Within PBEsol, a (100) film of TiSi (about 10 Å thick) is found to have a work function Φ of 3.0 eV.
The (001) surface of ZrVP [Pnma] (11.7 Å film) was studied in r2SCAN, where its work function Φ equals 3.8 eV.
The (0001) surface of hcp In [P63/mmc] (13.2 Å film) was studied in PBEsol, where its work function Φ equals 3.9 eV. When In (tetragonal, In type, I4/mmm) is measured, the work function is 4.08 eV.
The (001) surface of PdAuSn6Bi2 [P2] (17.6 Å film) was studied in LDA, where its work function Φ equals 4.1 eV.
The (110) surface of LaAu [Pm-3m] (15.8 Å film) was studied in PBEsol, where its work function Φ equals 2.9 eV.
Within PBE, Sn2Ag (110) [#139] (6.8 Å film) is found to have a work function Φ of 4.2 eV.
epsilon-FeSi-type nickel monosilicide (001) (4.5 Å film) was studied in vdW-DF-cx, where its work function Φ equals 4.8 eV. Experiment gives NiSi (Pnma) a work function of 4.84 eV (approximate value).
MoPAs (010) [#36] (11.6 Å film) was studied in PBE, where its work function Φ equals 4.7 eV.
Within PW91, germanium telluride (10-10) [#194] (14.7 Å film) is found to have a work function Φ of 4.3 eV. In the lab, GeTe (R3m) shows a work function of 4.8 eV (2e+20 carriers per cm³, p-type, from Al-Al2O3-GeTe junction, tunnelling).
Within PBEsol, ZrHfCN (010) [#11] (9.7 Å film) is found to have a work function Φ of 3.3 eV.
Within PBE, zirconium silicon sulfide (100) [#129] (8.9 Å film) is found to have a work function Φ of 4.5 eV.
Within PBEsol, a neutral Te-on-Ga antisite in a sheet of GaTe (36-atom cell) (remark: doubtful) is found to have a work function Φ of 4.8 eV.
Within RPBE, Sn4Cu3Au (010) [#12] (8.4 Å film) is found to have a work function Φ of 4.2 eV.
Within PBE, the (001) surface of C54 TiSi2 [Fddd] (4.3 Å film) is found to have a work function Φ of 3.9 eV. When TiSi2 (Fddd) is measured, the work function is 4 eV.
WC-type niobium nitride (11-20) (4.4 Å film) was studied in LDA, where its work function Φ equals 4.1 eV. Measurements on NbN (phase not stated) find a work function of 3.92 eV.
A sheet of HfSeTe [#156] (3 layers) was studied in PBE+D3(BJ) (remark: doubtful), where its work function Φ equals 4.9 eV.
yttrium monotelluride (11-20) [#194] (6.4 Å film) was studied in PBE, where its work function Φ equals 3.0 eV.
TaTiC2 (11-20) [#166] (4.6 Å film) was studied in PBEsol, where its work function Φ equals 4.1 eV.
A sheet of TiSnSe4 was studied in HSE06, where its work function Φ equals 5.8 eV.
A substitutional Sn impurity at the Sb site (Sn_Sb) (site 2 of 2) in a sheet of GeSb2SeTe3 (under +1% of biaxial strain in its plane, 1 in 8) was studied in PBE (remark: doubtful), where its work function Φ equals 4.6 eV.
Within LDA, NbTiB2 (010) [#38] (9.9 Å film) is found to have a work function Φ of 3.7 eV.
Within r2SCAN, ordered PtGe0.5Si0.5 (010) [#11] (7.3 Å film) is found to have a work function Φ of 4.8 eV.
ordered FeSe0.5Te0.5 (100) [#59] (7.8 Å film) was studied in PBEsol, where its work function Φ equals 4.5 eV.
Within PBEsol, a sheet of iron selenide [#129] (1 layer) (remark: doubtful) is found to have a work function Φ of 4.4 eV. When FeSe (P4/nmm) is measured, the work function is 5.05 eV (on the (001) face, by laser photoemission, on a cleaved crystal).
Within r2SCAN, the (10-10) surface of hcp La [P63/mmc] (12.7 Å film) is found to have a work function Φ of 3.0 eV. In experiments on La (phase not stated), the work function is 3.3 eV (thermionic).
A sheet of TiPtSe2Te2 [Cm] (3 layers) was studied in LDA (remark: doubtful), where its work function Φ equals 4.9 eV.
Within LDA, hexagonal-diamond germanium (0001) (13.2 Å film, hydrogen-capped) is found to have a work function Φ of 4.3 eV.
The (010) face of löllingite (iron diarsenide) (17.6 Å film) was studied in PBEsol (remark: doubtful), where its work function Φ equals 5.0 eV.
Within PBEsol, CoRu3 (100) [#44] (4.0 Å film) is found to have a work function Φ of 4.5 eV.
dicobalt phosphide (001) [#62] (6.5 Å film) was studied in PBE+rVV10L, where its work function Φ equals 4.9 eV.
Within PBEsol, the (100) surface of Ta2CN [Imm2] (4.5 Å film) is found to have a work function Φ of 4.2 eV.
manganese disulfide (001) [#205] (5.4 Å film) was studied in r2SCAN (remark: doubtful), where its work function Φ equals 4.4 eV.